Calculated properties

Task: estimate the MACE-MPA-0 (machine-learned potential) result for cubic Ge1 O5 Pb3 (P4̄3m, no. 215).
Answer: average volume per atom 17.6 Å³ per atom
Experimentally, Ge1 O5 Pb3 (P21) has a volume of 16.69 Å³/atom (diffraction).